CaLu2O4 (space group Cmcm, no. 63) | r²SCAN | volume per atom: 13.3 Å3/atom; vs measured: CaLu2O4 (Pnma): volume = 13.29 Å³/atom (diffraction)
NaF2 (space group Immm) | r²SCAN | volume per atom: 12.6 Å3/atom